Calculated properties

- Ti₂HfSbN₂ in P6₃/mmc: r2SCAN volume 13.5 Å³ per atom
- AgHf₂N in Cmcm: r2SCAN volume 15.7 Å³ per atom
- Cu4Ga3BTe8 in C2: r²SCAN+rVV10 volume 25.5 Å³ per atom
- MgAl2Te3Se in Aem2: r²SCAN+rVV10 volume 30.3 Å³ per atom
- DyLaO₂Cl₂ in Pmma: r²SCAN+rVV10 volume 18.0 Å³ per atom
- Cs₁₅O₄Te₃ in P6₃/mmc: r²SCAN+rVV10 volume 46.7 Å³ per atom
- Tm₈Te in P-62m: r2SCAN volume 29.5 Å³ per atom
- RhBiO₃ in Cmcm: r2SCAN volume 12.2 Å³ per atom
- AgAcO₂ in R-3m: r2SCAN volume 21.2 Å³ per atom
- PbAl2O4 in Cmcm: r2SCAN volume 13.7 Å³ per atom [experiment: PbAl2O4 (P1): volume 14.14 Å³/atom (diffraction)]
- Al₂Y in I4₁/amd: r2SCAN volume 22.6 Å³ per atom
- AlMg₂LiTe₄ in Pmn2₁, ISPIN = 1: r²SCAN+rVV10 volume 31.7 Å³ per atom
- CdBa₂TeO₆ in I4/m: r²SCAN+rVV10 volume 14.5 Å³ per atom
- GaIr₂ in P2/m: r2SCAN volume 14.1 Å³ per atom
- TcRe₃V₁₂ in Cmmm: r2SCAN volume 13.5 Å³ per atom
- Ga₃Hg₃₃LiSe₃₆ in P31m: r²SCAN+rVV10 volume 28.6 Å³ per atom
- Se₈S in C2: r²SCAN+rVV10 volume 26.6 Å³ per atom
- Al₄Rh₃Fe in P4/mmm: r2SCAN volume 12.9 Å³ per atom
- Mn11Ge8 in Pnma: r2SCAN volume 14.1 Å³ per atom
- SrN in C2/m: r²SCAN+rVV10 volume 21.0 Å³ per atom
- Ti3Ge2N6 in R-3m: r2SCAN volume 10.7 Å³ per atom
- PdRhTe3 in P63mc: r²SCAN+rVV10 volume 22.8 Å³ per atom
- Hf₃OTe₂ in Immm, ISPIN = 1: r²SCAN+rVV10 volume 21.5 Å³ per atom
- Pb₂Cu₂Nb₃ in P4/mmm: r2SCAN volume 20.6 Å³ per atom